ordered LaIr2In0.5Ga1.5 (space group P-4m2, tetragonal) was studied in DFT-HSE06, where its bulk modulus B equals 139 GPa.
Within DFT-PBEsol, CuFe2Pd6(100) surface (space group Fmmm, orthorhombic) (t_film = 3.9 Å) is found to have a magnetic moment per atom of 0.94 μB per atom.
Within DFT-r2SCAN, a N-on-C substitution (site 2 of 2) in C3W4 (space group I4/mmm, tetragonal) (substitution level 1/15) is found to have a substitutional energy of -0.27 eV.
Within DFT-r2SCAN, a neutral Ge-on-Si antisite defect in Ag2CaGeSi (space group I4mm, tetragonal) (25-site supercell, all Δμ = 0 relative to the elemental phases) is found to have a formation energy E_f of -0.05 eV.
Within DFT-HSE06, P substituting for O (site 2 of 4) in Cu3V2O8 (space group P21/c) (1 in 16) (remark: not the ground state; doubtful) is found to have a computed maximum bandgap in the neighbourhood of the Fermi energy of 0.498 eV. As measured, undoped Cu3V2O8 (phase not stated) has a band gap of 2.0 eV (indirect).
Ba6Ge3Si2SnZn6 (space group P-62m, hexagonal) was studied in SOGGA, where its density of states N(E) averaged over approximately EF ± 0.4 eV equals 0.422 states/eV per atom.
Within rVV10, a neutral Xe interstitial in ordered TiCl1.5I1.5 (space group Amm2, orthorhombic) (32 atoms per supercell) is found to have a density of states N(E) averaged over approximately EF ± 0.4 eV of 0.855 states/eV per atom, a spin polarisation of the electronic states near the Fermi level of 8.10 %, a cell spin magnetic moment of 0.620 μ_B and a maximum spin magnetic moment on a single atom of 0.092 μ_B.
An I-on-Se substitution (site 1 of 2) in Pt2S2Se4Ti (space group P-3m1, trigonal) (substitution level 1/16) was studied in optB88-vdW (remark: doubtful: it includes the strain energy of another functional's geometry), where its substitutional energy equals 0.50 eV.
Within DFT-PBEsol, AlCOY(11-20) surface (space group R-3m, rhombohedral) (t_film = 6.9 Å) is found to have a valence band maximum below the vacuum level of 3.55 eV.
AlCuSTe (space group Cc, monoclinic) was studied in DFT-HSE06, where its computed min. direct gap equals 2.503 eV.
Within DFT-r2SCAN, a Sb-on-P substitution in chalcopyrite-type CuN2P (substitution level 1/10) is found to have a lattice parameter a of 4.492 Å, a unit cell dimension c of 7.854 Å, an average distance from the impurity site to the 4 nearest atoms of 1.962 Å and a volumetric strain based on volume per atom of 3.526 %.
Within DFT-HSE06, a Sn-on-In substitution in indium bismuthide (InBi) (space group P-6m2, hexagonal) (substitution level 1/18) (remark: doubtful: the cells may differ in a second way, such as a distortion that only some of them made, so their differences needn't come from the stated change) is found to have a density of states N(E) averaged over approximately EF ± 0.4 eV of 0.452 states/eV per atom.
Within DFT-HSE06, a neutral As vacancy (next to 3 B and 1 Ga) in As2BGa (space group P3m1, trigonal) (36-site supercell, all Δμ = 0 relative to the elemental phases) (remark: doubtful: it includes the strain energy of another functional's geometry) is found to have a formation energy E_f of 2.15 eV.
Within DFT-HSE06, a Fe-on-Ru substitution in ruthenium monoboride (RuB) (space group Immm, orthorhombic) (x_Fe = 12.5%) is found to have a density of states N(E) averaged over approximately EF ± 0.4 eV of 0.241 states/eV per atom.
Within sX-LDA, Ba2Bi2Ge (space group C2/m, monoclinic) is found to have a computed electronic band gap of 0.00 eV.
MgTa2O6 (space group P42/mnm) was studied in DFT-HSE06, where its computed maximum bandgap in the neighbourhood of the Fermi energy equals 4.456 eV and its computed energy separation between the highest filled and lowest empty states equals 4.456 eV. Experimentally, MgTa2O6 (P42/mnm) has an optical gap of 4.28 eV (at an unstated temperature, from the absorption edge in transmission, on a single crystal).